First-principles data

[PET-OMAD-S (machine-learned potential)] ordered Hf₀.₇₅Ti₀.₂₅O₂ (Amm2, No. 38): volume per atom = 11 Å3/atom
[PBE] HgSnSeTe (Ima2, No. 46), under 1.5 GPa: volume per atom = 28 Å3/atom
[PBEsol] Zr₆FeTe₂ (P6̄2m, No. 189), ε_[11̄00] = +3%, uniaxial: volume per atom = 21 Å3/atom
[MACE-MPA-0 (machine-learned potential)] W₂IrAg (Pmm2, No. 25), under 12 GPa: volume per atom = 15 Å3/atom
[PBE] KNiF₃ (P4/mmm, No. 123): volume per atom = 13 Å3/atom
[MACE-MPA-0 (machine-learned potential)] LuAuSn (P6₃mc, No. 186), under 1.5 GPa: volume per atom = 23 Å3/atom [measured: LuAuSn (F-43m) at ambient pressure: volume = 23.58 Å³/atom (diffraction)]
[PBE] Mo₂Cr₂CN₃ (P3m1, No. 156), (101̄0) plane strained biaxially by +1.5% (remark: doubtful): volume per atom = 9 Å3/atom
[PBEsol] ordered Zr₀.₁₂₅Ti₀.₈₇₅Si (Pmmm, No. 47), ε_[100] = +1%, uniaxial: volume per atom = 15 Å3/atom
[LDA] Fe₂GaAs (P2₁, No. 4), (001) plane strained biaxially by -1%: volume per atom = 12 Å3/atom
[GFN1-xTB (tight binding)] ordered Sn₀.₃₇₅Ge₀.₀₆₂₅Si₀.₅₆₂₅ (R3m, No. 160), ε_[112̄0] = -1%, uniaxial: volume per atom = 26 Å3/atom
[PBE] BiNbO₄ (Cmmm, No. 65): volume per atom = 14 Å3/atom [measured: BiNbO4 (P-1): volume = 13.55 Å³/atom (diffraction)]
[PBEsol] Co₂NI (P4̄m2, No. 115): volume per atom = 15 Å3/atom
[PBEsol] fcc Au: volume per atom = 17 Å3/atom [measured: volume = 16.88 Å³/atom (293 K, diffraction)]
[MACE-MPA-0+D3(BJ) (machine-learned potential)] Bi₂Se₃ (Pnma, No. 62), (010) plane strained biaxially by -2.4%: volume per atom = 27 Å3/atom [measured: unstrained Bi2Se3 (Pnma): volume = 28.11 Å³/atom (diffraction)]
[MACE-MPA-0 (machine-learned potential)] rhombohedral BiFeO3 (R3c) (remark: not the ground state): volume per atom = 13 Å3/atom [measured: volume = 12.46 Å³/atom (298 K, diffraction)]
[PBEsol] SrZrRu6Si4 (P6/mmm), at 2 GPa: volume per atom = 16 Å3/atom